Simulation summary

According to PBEsol0, Sn3Hf2S4Se6 (P3m1) has a theoretical direct band gap of 2.363 eV.
According to DFT (r2SCAN), HgSbOSe (C2) (remark: doubtful: this method may have relaxed the cell to another structure than the given one) has a theoretical direct band gap of 1.762 eV.
At the DD-RSH-CAM level, Cu6SnWSe4S4 (Imm2) (+1.6% biaxial strain in the (010) plane) shows a theoretical direct band gap of 1.799 eV.
According to r2SCAN+rVV10, Cu2CdSiSSe3 (Cm) (+0.8% uniaxial strain along [100]) has a theoretical direct band gap of 0.905 eV.
According to DFT-PBEsol, AgInSnS4 (I-4) has a theoretical direct band gap of 1.036 eV.
At the HISS level, GaSb (R-3m) shows a theoretical direct band gap of 1.010 eV. In experiments on GaSb (zincblende, F-43m), the band gap is 0.7 eV (300 K).
At the hybrid DFT (HSE06) level, Si (Pbam) shows a theoretical direct band gap of 1.661 eV. Experimentally, Si (phase not stated) has a smallest direct gap of 3.4 eV (4.2 K, at the Γ point).
According to hybrid DFT (HSE06), NaYS2 (R3m) has a theoretical direct band gap of 4.049 eV.
According to LC-ωPBE+SOC, Zn5Mg2STe6 (R3m) (keeping the Cd2Zn5STe6 lattice) has a theoretical direct band gap of 5.748 eV.
According to SCAN, gamma-GeTe (remark: doubtful: a label or description may not fit the structure that was computed) has a theoretical direct band gap of 0.483 eV.
According to DFT-PBEsol, K2Cd2F4BrCl (I4mm) has a theoretical direct band gap of 3.058 eV.
According to hybrid DFT (HSE06), Zn3Cd2Se4Te (R3m) (keeping the Mg2Zn3Se4Te lattice) has a theoretical direct band gap of 0.832 eV.
According to r2SCAN0, AlLi2NaF6 (R-3) has a theoretical direct band gap of 11.67 eV.
According to SCAN, GaScN2 (R-3m) (keeping the ScInN2 lattice) has a theoretical direct band gap of 1.612 eV.
According to HSE06+D3, InFBrI (R3m) has a theoretical direct band gap of 1.697 eV.
According to hybrid DFT (HSE06), stannite SnZnCu2Se4 has a theoretical direct band gap of 0.617 eV. In the lab, SnZnCu2Se4 (I-4) shows a band gap of 1.0 eV.
According to LC-ωPBE, GeSi3 (I-42d) (uniaxially strained by -1.5% along [100]) has a theoretical direct band gap of 5.225 eV, an E_strain of 2.048 meV per atom and a stress along the uniaxial loading direction (positive for tension) of -2.159 GPa.
At the HSE06+D3(BJ) level, Sb2OSe2 (C2/m) shows a theoretical direct band gap of 1.319 eV, a Voigt–Reuss–Hill shear modulus of 27.10 GPa, a polycrystalline Young's modulus (Hill) of 65.40 GPa and a Poisson's ratio (Voigt–Reuss–Hill average) of 0.206.
At the r2SCAN+rVV10 level, InBa2O3F (P4/nmm) (biaxially strained by -1% in the (001) plane) shows a theoretical direct band gap of 3.567 eV.
At the r2SCAN0 level, Ga3In2N5 (Imm2) shows a theoretical direct band gap of 2.577 eV. Measurements on Ga3In2N5 (alloy, P63mc) find a band gap of 2.05 eV (film, optical transmission).
At the LC-ωPBE level, PbSiO3 (Pm-3m) (-4.5% biaxial strain in the (001) plane, other dimensions held) shows a theoretical direct band gap of 8.381 eV.
According to GW (G0W0 from HSE06), Be2HgMgTe4 (P3m1) has a theoretical direct band gap of 1.952 eV.
At the DFT (r2SCAN) level, SrGeSeO6 (P312) (keeping the SrGeTeO6 lattice) shows a theoretical direct band gap of 2.943 eV.
At the DFT-PBEsol level, Ga2BP3 (P3m1) shows a theoretical direct band gap of 0.882 eV.